| Crystal | Space group | System | Theory | Result | measured |
|---|---|---|---|---|---|
| P2PtSi2 | P2_1/c | - | HSEsol | volume 16.2 Å³ per atom | - |
| lead gold sulfide PbAu2S2 | C2/c | - | HSE06 | theoretical least direct gap 1.74 eV | - |
| Li-Ga compound Li2Ga7 | C2/m | - | r2SCAN | bulk modulus 54 GPa | - |
| ClCuTe | P4_122 | - | HSE06 | theoretical band gap 1.76 eV | ClCuTe (I41/amd): optical gap 1.4 eV (single crystal, 298 K, spectral reflectance) |
| lithium aluminum vanadium oxide Li5Al3V2O10 | C2/m | element: V | PBEsol+U+V (U and V by linear response) | largest moment of an atom by PBEsol+U+V 1.53 μB | - |
| Li2CoO3 | P21/m | - | r²SCAN+U | energy of formation -1.68 eV per atom | - |
| LiNiFeV2O8 | P-1 | element: Li | r²SCAN+U | mean binding energy of the Li 4.67 eV per atom; mean voltage for removing all the Li 4.67 V; swelling with the Li, against the emptied crystal 13.9 %; energy above rivals with all the Li removed 73 meV per atom; mean voltage of taking out all its Li 4.67 V | - |
| praseodymium cobalt boride PrCo3B2 | P6/mmm | - | PBE | shear modulus 107 GPa; Young's modulus 272 GPa | - |
| LiNbO3-type ZnTiO3 | R3c | - | PBE | volume 10.6 Å³ per atom | - |
| Br6Cs2NaSb | Fm-3m | - | r²SCAN+rVV10 | density 4.16 g/cm³; energy above competing phases 14 meV/atom; cohesive energy 2.93 eV/atom | - |
| Li4BeFeN4 | I222 | - | r2SCAN | largest atomic moment 1.35 μB; magnetisation 0.00 T; lead of parallel spins over the best other order -40 meV per magnetic atom | - |
| platinum aluminum phosphide Pt5AlP | P4/mmm | - | r2SCAN | bulk modulus 241 GPa | - |
| Zr-Re-Tc compound Zr4Re5Tc3 | P-6m2 | - | r2SCAN | energy of formation -0.39 eV per atom | - |
| rhodium germanide (RhGe) | Pnma | no spin | r2SCAN | energy of formation -0.56 eV per atom | RhGe (Pnma): formation enthalpy -110 kJ/mol (by direct synthesis calorimetry) |
| gadolinium rhodium bismuth hydride GdRhBiH2 | P6_3/mmc | - | r2SCAN | net moment 0.00 μB per atom | - |
| CrVO4-type aluminum phosphate | - | - | r²SCAN+rVV10 | density 3.53 g/cm³; energy above competing phases 26 meV/atom; cohesive energy 5.98 eV/atom | AlPO4 (berlinite (trigonal), P3121): density 2.62 g/cm³ (from lattice parameters) |